crystal  symmetry  case  functional  mean mobility of electrons over crystal directions at 300 K [cm²/Vs]  directionally averaged electron mobility in the plane of the applied strain at T = 300 K [cm²/Vs]  μ_n (300 K, normal to strain plane) [cm²/Vs]  experimental value
PbO  Imm2  +0.8% biaxial strain in the (001) plane  PBEsol on HSE06 bands + SOC  67.28  74.18  53.48  unstrained PbO (P4/nmm): electron mobility = 100 cm²/(V s) (300 K, Hall mobility, Hall effect)